{"formula": "AlB2N3", "sg": "Pm", "case": "point defect S_N (site 4 of 6), on 1 of 36 sublattice sites", "xc": "HSE06", "calculated widest DOS gap near the Fermi level EF [eV]": 3.545, "calculated E_gap (HOMO-LUMO) [eV]": 0.000}
{"formula": "Ca4Bi2O", "sg": "I4/mmm", "case": "neutral point defect V_Ca (10-fold site), 35-atom supercell", "xc": "HSE06", "remark": "doubtful: the moment doesn't fit the electron count, so bands are partly filled on this k-mesh", "calculated widest DOS gap near the Fermi level EF [eV]": 1.438, "calculated E_gap (HOMO-LUMO) [eV]": 0.000, "total spin moment ms of the cell [Bohr magnetons]": 0.756, "maximum local spin moment [Bohr magnetons]": 0.089}
{"formula": "KNaSn2Cl6", "sg": "R3", "case": "neutral Sn vacancy (3-fold site), 30-atom cell", "xc": "r2SCAN", "calculated widest DOS gap near the Fermi level EF [eV]": 1.929, "calculated E_gap (HOMO-LUMO) [eV]": 1.929}
{"formula": "K3NaP2O6F2", "sg": "P-3m1", "case": "neutral Na-on-K antisite (20-fold site), 28-atom cell", "xc": "r2SCAN+D3(BJ)", "calculated widest DOS gap near the Fermi level EF [eV]": 5.385, "calculated E_gap (HOMO-LUMO) [eV]": 5.385}
{"formula": "ordered InTe0.5Se0.5", "sg": "P-6m2", "case": "point defect Ga_In (next to 1 In and 3 Te), on 1 of 16 sublattice sites", "xc": "HSE06+D3(BJ)", "calculated widest DOS gap near the Fermi level EF [eV]": 0.735, "calculated E_gap (HOMO-LUMO) [eV]": 0.735}
{"formula": "SnSi6", "sg": "C2/m", "case": "neutral point defect Li_i, 42-atom supercell", "xc": "TASK", "calculated widest DOS gap near the Fermi level EF [eV]": 0.524, "calculated E_gap (HOMO-LUMO) [eV]": 0.000}
{"formula": "Al6NP4As", "sg": "Pm", "case": "neutral point defect V_Al (site 2 of 6), 24-atom supercell", "xc": "mBEEF", "calculated widest DOS gap near the Fermi level EF [eV]": 0.781, "calculated E_gap (HOMO-LUMO) [eV]": 0.000}
{"formula": "BaRh4SO7", "sg": "R-3m", "case": "far configuration", "xc": "r2SCAN", "calculated widest DOS gap near the Fermi level EF [eV]": 1.182, "calculated E_gap (HOMO-LUMO) [eV]": 0.086}
{"formula": "Pb5SSe2Te2", "sg": "C2/m", "xc": "HSE06", "calculated widest DOS gap near the Fermi level EF [eV]": 0.869, "calculated E_gap (HOMO-LUMO) [eV]": 0.869}
{"formula": "Mg2Zn4SSe5", "sg": "P3m1", "xc": "B3LYP+SOC", "calculated widest DOS gap near the Fermi level EF [eV]": 2.819, "calculated E_gap (HOMO-LUMO) [eV]": 2.819}
{"formula": "ScBi4SbTe9", "sg": "Cm", "case": "point defect Pb_Bi (site 3 of 4), on 1 of 12 sublattice sites", "xc": "HSE06+D3(BJ)", "calculated widest DOS gap near the Fermi level EF [eV]": 0.882, "calculated E_gap (HOMO-LUMO) [eV]": 0.000}
{"formula": "potassium dititanate", "sg": "C2/m", "case": "point defect N_O (next to 1 Ti), on 1 of 20 sublattice sites", "xc": "HSE06", "remark": "doubtful", "calculated widest DOS gap near the Fermi level EF [eV]": 2.305}
{"formula": "Cs2LuAgCl6", "sg": "Fm-3m", "case": "neutral point defect V_Cs, 40-atom supercell", "xc": "HSE06", "calculated widest DOS gap near the Fermi level EF [eV]": 5.076, "calculated E_gap (HOMO-LUMO) [eV]": 0.000, "total spin moment ms of the cell [Bohr magnetons]": 1, "maximum local spin moment [Bohr magnetons]": 0.097}
{"formula": "K4Cu2SbBi", "sg": "Amm2", "case": "point defect Sn_Sb, on 1 of 4 sublattice sites", "xc": "HSE06", "calculated widest DOS gap near the Fermi level EF [eV]": 0.377, "calculated E_gap (HOMO-LUMO) [eV]": 0.000}
{"formula": "Pb8Sn2Se5Te5", "sg": "P1", "case": "point defect Sb_Te (site 2 of 5), on 1 of 10 sublattice sites", "xc": "HSE06", "calculated widest DOS gap near the Fermi level EF [eV]": 0.390, "calculated E_gap (HOMO-LUMO) [eV]": 0.000}
{"formula": "Cd3Zn4Se7", "sg": "R3", "xc": "AM05", "calculated widest DOS gap near the Fermi level EF [eV]": 0.886, "calculated E_gap (HOMO-LUMO) [eV]": 0.886}
{"formula": "B-niobium pentoxide", "sg": "C2/c", "case": "vanadium substitutional on niobium, 8.33% V-doped", "xc": "r2SCAN-L", "calculated widest DOS gap near the Fermi level EF [eV]": 2.411, "calculated E_gap (HOMO-LUMO) [eV]": 2.411, "experiment": "undoped Nb2O5 (U3O8 type): band gap 3.3 eV"}
{"formula": "NaGaBr4", "sg": "Pnma", "case": "neutral Na vacancy, 24-atom cell", "xc": "DD-RSH-CAM", "remark": "doubtful: the run may have ended in a false, metastable or unconverged electronic or spin state", "calculated widest DOS gap near the Fermi level EF [eV]": 5.371, "calculated E_gap (HOMO-LUMO) [eV]": 0.000, "maximum local spin moment [Bohr magnetons]": 0.252}
{"formula": "Ga3Al3P4As2", "sg": "Pm", "case": "Sn substituting for As (next to 1 Al and 3 Ga), 1 in 4", "xc": "r2SCAN+D3(BJ)-ATM", "calculated widest DOS gap near the Fermi level EF [eV]": 0.600, "calculated E_gap (HOMO-LUMO) [eV]": 0.000}
{"formula": "Ga3Al4P7", "sg": "R3", "case": "neutral point defect Al_i, 28-atom supercell", "xc": "HSE06", "calculated widest DOS gap near the Fermi level EF [eV]": 1.255, "calculated E_gap (HOMO-LUMO) [eV]": 0.000}
{"formula": "Li5AuO4", "sg": "C2/m", "case": "P substituting for O, 1 in 16", "xc": "r2SCAN", "calculated widest DOS gap near the Fermi level EF [eV]": 0.887, "calculated E_gap (HOMO-LUMO) [eV]": 0.887}
{"formula": "Sr2SnO4", "sg": "P42/ncm", "case": "Ba substituting for Sr, 1 in 8", "xc": "HSE06", "calculated widest DOS gap near the Fermi level EF [eV]": 4.565, "calculated E_gap (HOMO-LUMO) [eV]": 4.565, "experiment": "undoped Sr2SnO4 (Cmce): optical gap 4.6 eV (roughly, at an unstated temperature, by optical absorption)"}
{"formula": "chalcopyrite zinc silicon arsenide", "sg": "I-42d", "xc": "B3PW91", "calculated widest DOS gap near the Fermi level EF [eV]": 2.213, "calculated E_gap (HOMO-LUMO) [eV]": 2.213, "experiment": "band gap 1.7 eV (chalcopyrite, 300 K, direct)"}
{"formula": "BeAs2", "sg": "P2_1/c", "case": "neutral point defect As_i, 48-atom supercell", "xc": "GW (G0W0 from r2SCAN)", "calculated widest DOS gap near the Fermi level EF [eV]": 0.843, "calculated E_gap (HOMO-LUMO) [eV]": 0.843}